| Crystal | Space group | System | Functional | Remark | Result | expt. |
|---|---|---|---|---|---|---|
| In3Se2S | - | sheet | SevenNet-0 (machine-learned potential) | - | enthalpy of formation -0.53 eV atom⁻¹ | - |
| FePd | P-6m2, hexagonal | - | MACE-MPA-0 (machine-learned potential) | - | G_Hill 60.35 GPa; polycrystalline Young's modulus (Hill) 161.5 GPa; elastic constant C11 254.2 GPa; elastic constant C12 140.2 GPa; elastic constant C13 99.06 GPa; elastic constant C33 310.7 GPa | - |
| GdIr4Sn12 | Im-3, cubic | - | PBE+U | - | enthalpy of formation -0.18 eV atom⁻¹ | - |
| In5AlPSb5 | Cm | -1% uniaxial strain along [100] | DFT (LDA) | - | distance from phosphorus to the furthest atom in its first coordination sphere 2.619 Å; avg. transverse strain ε_T 0.355 % | - |
| GaN3ScY | P3m1, trigonal | +2% uniaxial strain along [11-20] | revPBE | - | calculated direct band gap 1.809 eV | - |
| Nb2S7SeW2 | P3m1, trigonal | +3% uniaxial strain along [1-100], other dimensions held | rev-vdW-DF2 | doubtful | density of states within about 0.4 eV of the Fermi energy 0.366 states/eV per atom | - |
| ordered Cd0.5Zn0.5Se | P3m1, trigonal | +1.5% shear strain between [1-100] and [0001] | HSE06@PBE | - | calculated electronic band gap 1.61 eV | unstrained Cd0.5Zn0.5Se (alloy, F-43m): band gap 2.1 eV (experimental value quoted from Adachi's 2009 compilation) |
| HfS5SeSn2 | - | nanosheet, +2.4% biaxial strain in its plane | PET-OMat-S (machine-learned potential) | - | E_strained − E_unstrained 10.80 meV atom⁻¹; mean in-plane 2D stress (positive = tensile) 1.720 N/m | - |
| ordered CdS0.5Se0.5 | P-4m2, tetragonal | - | GW (G0W0 from PBE) | - | calculated direct band gap 1.462 eV | - |
| MgCuO2 | P-6m2 | - | DFT-PBE | - | density of states within about 0.2 eV of the Fermi energy 0.464 states/eV per atom; mean Fermi velocity ⟨v_F⟩ 2.881 10⁵ m/s; relative total energy (Pm phase taken as zero) -111.9 meV atom⁻¹ | - |
| Ga2SeS | - | sheet, -1% biaxial strain in its plane | revPBE | doubtful | ionization energy 6.19 eV | - |
| LiS6Ti3 | P-3m1, trigonal | on the lattice of LiMo3S6 | RPBE | - | density of states within about 0.2 eV of the Fermi energy 0.312 states/eV per atom | - |